DFT results

- LuAuGe (P6_3mc): DFT (r2SCAN) average volume per atom 19.9 Å³ per atom; vs expt.: volume = 19.68 Å³/atom (diffraction)
- thallium indium disulfide-II: DFT (LDA) computed E_gap 0.32 eV; vs expt.: TlInS2 (monoclinic layered, C2/c): band gap = 2.23 eV (300 K, optical measurements)
- B2NP (P3m1), +3.6% [11-20]/[1-100] shear strain: DFT (PBEsol) computed E_gap 0.00 eV
- B2 TiRu: DFT (PBEsol) (remark: without LO-TO splitting) ω_max(Γ) 231 cm⁻¹
- CdGeN2 (R-3m): DFT (PBEsol) C13 98.78 GPa, C33 359.9 GPa, C44 46.39 GPa, ν (Hill average) 0.309, longitudinal wave speed cL in a polycrystal 6.090 km/s, transverse sound velocity vt of the polycrystalline aggregate 3.200 km/s
- ordered Mg0.5Hg0.5S (P-4m2), (001) plane strained biaxially by -2%: DFT (PBE) effective mass of electrons 0.15 m₀
- half-Heusler ZrNiGe (F-43m): DFT (PBEsol) hole conductivity effective mass (directional harmonic mean) 0.598 m₀, VRH shear modulus G 86.30 GPa, Hill-averaged Young's modulus 217.8 GPa, C11 268.9 GPa, C12 93.86 GPa
- ordered RuGe0.5Si0.5 (P4/mmm): DFT (r2SCAN) room-temperature resistivity 5.0 μΩ-cm
- NaCl-type titanium monoboride: DFT (PBEsol) average volume per atom 11.3 Å³ per atom; vs expt.: TiB (Pnma): volume = 10.67 Å³/atom (diffraction)
- rock-salt sodium fluoride (Fm-3m), -3% strain along [110], no Poisson relaxation: r²SCAN+D4 computed lowest direct bandgap 7.566 eV; vs expt.: unstrained NaF (Fm-3m): band gap = 11.5 eV (approximate value)
- In2AlN3 (P-3m1): HSE06@PBE computed lowest direct bandgap 2.264 eV
- AlB2-type hafnium diboride (P6/mmm), under 7.5 GPa: DFT (PBE) (ρλ)_c 22.57 10⁻¹⁶ Ω m²
- galena (lead sulfide), under 2 GPa: DFT (PBEsol) (remark: doubtful: the gap is so narrow that the bands may be crossed or inverted) computed E_gap 0.07 eV; vs expt.: PbS (Fm-3m) at ambient pressure: band gap = 0.41 eV (powder, diffuse reflectance)
- Zn2SSe (P3m1), +1.6% biaxial strain in the (0001) plane: SevenNet-0 (machine-learned potential) ΔE vs. the undeformed cell 4.063 meV per atom, average in-plane stress (tensile positive) 1.819 GPa
- CaPd2As2 (I4/mmm): DFT (PBEsol) bulk modulus B0 101 GPa
- hexagonal close-packed magnesium: DFT (PBE) bulk modulus B0 36 GPa; vs expt.: bulk modulus = 36 GPa (hcp)
- cubic CsCdCl3 (Pm-3m), at 0.5 GPa: DFT (r2SCAN) computed E_gap 2.48 eV; vs expt.: CsCdCl3 (P63/mmc) at ambient pressure: optical gap = 4.75 eV (optical absorption)
- Ti2CN (P4/mmm): PET-OMAD-S (machine-learned potential) bulk modulus B0 259 GPa
- TiRuPtSi2 (I-4m2): DFT (r2SCAN) average volume per atom 15.1 Å³ per atom
- InAlO3 (R3m), (0001) plane strained biaxially by -1.2%: PW91 ΔE vs. the undeformed cell 3.391 meV per atom, average in-plane stress (tensile positive) -4.082 GPa
- KTaO3 (potassium tantalate) (Pm-3m): GW (G₀W₀@PBE) computed E_gap 3.25 eV; vs expt.: band gap = 3.6 eV (n-type)
- fluorite ceria, (001) plane strained biaxially by -1%: DFT (PBEsol) average volume per atom 12.9 Å³ per atom; vs expt.: unstrained CeO2 (Fm-3m): volume = 13.19 Å³/atom (295 K, diffraction)
- L11 PtCu (R-3m): DFT (LDA) density of electronic states g(E) within roughly 0.2 eV on either side of the Fermi level 0.408 states/eV per atom, avg. Fermi velocity vF 7.632 10⁵ m/s
- ordered Na1.5Li0.5Te (Pn-3m): DFT (PBEsol) volumetric mass density 3.077 g/cc, mean NN distance 3.073 angstrom, cell parameter a 7.097 angstrom, mean nearest-neighbour (NN) distance of lithium for a coordination number of 4 3.073 angstrom, mean nearest-neighbour (NN) distance of sodium for a coordination number of 4 3.073 angstrom
- GaAs (gallium arsenide): DFT (PBEsol) cell parameter a 5.690 angstrom, volumetric mass density 5.216 g/cc, mean NN distance 2.464 angstrom, minimum distance from Ga to its nearest neighbors 2.464 angstrom, largest Ga–ligand distance in the first coordination shell 2.464 angstrom; vs expt.: a = 5.653 Å (zincblende, 300 K), density = 5.3 g/cm³ (zincblende, 300 K)
- 2H-zinc sulfide, (0001) plane strained biaxially by -2%: DFT (PBEsol) effective mass of electrons 0.18 m₀; vs expt.: unstrained ZnS (P63mc): electron mass = 0.28 m_e (experimental value quoted from Madelung's 1992 compilation)
- CaMg2As2 (P-3m1), under biaxial strain of +1.5% in the (0001) plane, other dimensions fixed: DFT (PBEsol) ΔE vs. the undeformed cell 4.342 meV per atom, average in-plane stress (tensile positive) 1.999 GPa
- chalcopyrite Al0.5Ga0.5N: DFT (PBEsol) computed lowest direct bandgap 2.854 eV
- MgNi2Sb (Fm-3m): DFT (LDA) density of electronic states g(E) within roughly 0.2 eV on either side of the Fermi level 0.390 states/eV per atom, avg. Fermi velocity vF 6.645 10⁵ m/s, ν (Hill average) 0.341, longitudinal wave speed cL in a polycrystal 5.091 km/s, transverse sound velocity vt of the polycrystalline aggregate 2.500 km/s, Debye temperature ΘD from the average sound velocity 350.0 K
- B3 zinc oxide, uniaxial [110] strain of +2.4%: DFT (PBEsol) volumetric mass density 5.708 g/cc, mean NN distance 1.974 angstrom, minimum distance from O to its nearest neighbors 1.974 angstrom, largest O–ligand distance in the first coordination shell 1.975 angstrom, average transverse strain -0.932 %; vs expt.: unstrained ZnO (zincite, P63mc): density = 5.6 g/cm³ (synthetic)
- LiF (lithium fluoride), (111) plane strained biaxially by -2%: PBEsol0 computed E_gap 12.36 eV; vs expt.: unstrained LiF (Fm-3m): band gap = 14.2 eV
- antifluorite rubidium telluride (Fm-3m): GW (G₀W₀@LDA) computed E_gap 3.21 eV; vs expt.: Rb2Te (phase not stated): band gap = 3.3 eV